zircon-type VCeO4
functional: HSE06+D3
calculated electronic band gap: 2.01 eV
experimental value: band gap 1.8 eV (powder, diffuse reflectance)

NaCl-type LiBr, based on the r2SCAN crystal structure
functional: PBE0
calculated electronic band gap: 6.90 eV
experimental value: band gap 7.95 eV (NaCl structure)

SrBi2O6 [P-31m], on the r2SCAN structure
functional: DD-r2SCANH with spin-orbit coupling
calculated electronic band gap: 3.76 eV
experimental value: optical gap 2.0 eV (diffuse reflectance)

ZnCr2Se4 [Fd-3m], on the r2SCAN structure
functional: B3LYP
calculated electronic band gap: 1.47 eV
experimental value: optical gap 1.28 eV (spinel, absorption edge)

NiPS3 [C2/m], structure from r2SCAN with the rVV10 vdW correction
functional: HLE17
calculated electronic band gap: 1.47 eV
experimental value: band gap 1.6 eV (monoclinic, approximate)

CsIO3 [R3m], based on the r2SCAN crystal structure
functional: an optimally tuned hybrid with spin-orbit coupling
calculated electronic band gap: 5.15 eV
experimental value: band gap 4.2 eV (powder)

CsVO3 [Pbcm], on the r2SCAN structure
functional: DD-r2SCANH with spin-orbit coupling
calculated electronic band gap: 6.44 eV
experimental value: optical gap 3.37 eV (powder, indirect transition, Tauc plot)

pyrochlore Ti2Y2O7
functional: r2SCANh
calculated electronic band gap: 4.21 eV

Pb2V3O18Se5 [Pnma]
functional: HSE06+D3
calculated electronic band gap: 3.90 eV
experimental value: Pb2V3O18Se5 (orthorhombic): band gap 3.14 eV

demicheleite-(Cl) (BiSCl), structure from r2SCAN with the rVV10 vdW correction
functional: evGW0
calculated electronic band gap: 2.94 eV
experimental value: band gap 1.89 eV (SbSI type)

wurtzite-stannite ZnCu2SiS4
functional: B3LYP
calculated electronic band gap: 2.76 eV
experimental value: band gap 2.97 eV (wurtz-stannite, 300 K, indirect)

SrHI3O9 [P21/c], based on the r2SCAN crystal structure
functional: HSE06
calculated electronic band gap: 4.56 eV

Dy2O3 [Ia-3]
functional: HSEsol
remark: 4f levels left out
calculated electronic band gap: 5.46 eV
experimental value: band gap 4.9 eV (optical edge)

rock-salt SrSe [Fm-3m]
functional: PBE+D3
calculated electronic band gap: 2.17 eV
experimental value: optical gap 3.73 eV (NaCl type, 300 K, absorption edge)

TlTaS3 [Pnma]
functional: PBE0
calculated electronic band gap: 1.89 eV
experimental value: band gap 0.78 eV (chain structure of edge-sharing double octahedra, powder, optical measurement)

Si
functional: r2SCAN-L
calculated electronic band gap: 0.83 eV
experimental value: band gap 1.17 eV (diamond)

CdP4 [P21/c], on the r2SCAN structure
functional: TASK
calculated electronic band gap: 0.99 eV
experimental value: band gap 0.91 eV

In2La2BaS7 [Pbam], based on the r2SCAN crystal structure
functional: r2SCAN0
calculated electronic band gap: 3.17 eV

rock salt BaS [Fm-3m], structure from r2SCAN with the rVV10 vdW correction
functional: G₀W₀@HSE06
calculated electronic band gap: 4.09 eV
experimental value: band gap 4.0 eV

FeCuSe2 [P-42m]
functional: vdW-DF2
calculated electronic band gap: 0.26 eV

CuCrO2 [R-3m]
functional: AM05
calculated electronic band gap: 1.16 eV
experimental value: band gap 3.2 eV

NdB6 [Pm-3m]
functional: LDA
remark: 4f levels left out
calculated electronic band gap: 0.00 eV

Li(H2SeO3)(HSeO3) [Pc], on the r2SCAN structure
functional: HSE06 with spin-orbit coupling
calculated electronic band gap: 5.85 eV
experimental value: optical gap 4.9 eV (single crystal, 293 K, optical absorption edge)

In4(P2S6)3 [P21/c], on the r2SCAN+rVV10 structure
functional: HSE06
calculated electronic band gap: 2.54 eV

orthorhombic CoHoO3
functional: PBE0
remark: 4f levels left out
calculated electronic band gap: 3.99 eV

cubic BAs [F-43m], based on the r2SCAN crystal structure
functional: CAM-B3LYP
calculated electronic band gap: 4.60 eV
experimental value: band gap 1.83 eV (zincblende, single crystal, UV-Vis transmission)

chalcopyrite CdGeAs2
functional: SCAN
calculated electronic band gap: 0.00 eV
experimental value: band gap 0.53 eV

KAsSe2 [Cc], structure from r2SCAN with the rVV10 vdW correction
functional: GLLB-SC
calculated electronic band gap: 2.80 eV

Cs2AgBiBr6 [Fm-3m]
functional: MS2
calculated electronic band gap: 1.42 eV
experimental value: band gap 2.19 eV (double perovskite, earlier high-pressure experiment)

EuZnGeS4 [Fddd]
functional: HSE06
calculated electronic band gap: 1.20 eV
experimental value: EuZnGeS4 (orthorhombic, Fdd2): band gap 2.26 eV (single crystal)

Pb2RbBr5 [I4/mcm], structure from r2SCAN with the rVV10 vdW correction
functional: G₀W₀@HSE06
calculated electronic band gap: 4.92 eV
experimental value: optical gap 3.51 eV (tetragonal layered, powder, optical absorption spectroscopy)

KSi2P3 [C2/c]
functional: PBE0
calculated electronic band gap: 2.36 eV